DFT results

HSE06@PBE predicts that In3Al3PAs5 in P3m1 has a theoretical electronic band gap of 1.1 eV.
MACE-MPA-0 (machine-learned potential) predicts that Pd2IrNiGe2 in P-6m2 has a cell volume per atom of 14 A^3/atom.
DFT (LDA) gives HfZrTa2Te8 in P2/m (-2.4% uniaxial strain parallel to [010]) a D(E) averaged from about 0.4 eV below to about 0.4 eV above EF of 0.475 states/eV per atom.
DFT (LDA) predicts that BaFe2S4 in I4/m (-1.5% uniaxial strain parallel to [001]) has a strain energy per atom of 2.828 meV/atom and a σ (uniaxial, tension positive) of -3.087 GPa.
DFT-PBEsol predicts that Fe2CoPt in Cmcm has a magnetic moment of 1.8 Bohr magnetons per atom.
DFT-PBE gives cubic vanadium carbide (+1.6% biaxial strain parallel to (001)) a cell volume per atom of 9 A^3/atom. As measured, unstrained VC (Fm-3m) has a volume of 9.14 Å³/atom (diffraction).
SevenNet-0 (machine-learned potential) predicts that hexagonal BaTiS3 in P63/mmc (at 6 GPa) has a cell volume per atom of 21 A^3/atom. Measurements on BaTiS3 (P63/mmc) at ambient pressure find a volume of 22.92 Å³/atom (diffraction).
SCAN gives GaY2BN4 in P3m1 an electron effective mass of 0.21 mₑ.
DFT-HSE06 gives HgSnSb2Te5 in P3m1 (on the lattice of HgGeSb2Te5) a theoretical electronic band gap of 0.0 eV.
BLYP gives BaSrZr2O6 in P4/mmm (+1% biaxial strain parallel to (001)) a theoretical smallest direct gap of 3.547 eV.
DFT (LDA) predicts that YBaCuFeO5 in P4mm has a magnetic moment of 0.5 Bohr magnetons per atom.
DFT-HSE06 gives Sn3Se2Te in P-3m1 (-1.5% biaxial strain in the (0001) plane) a theoretical electronic band gap of 0.0 eV.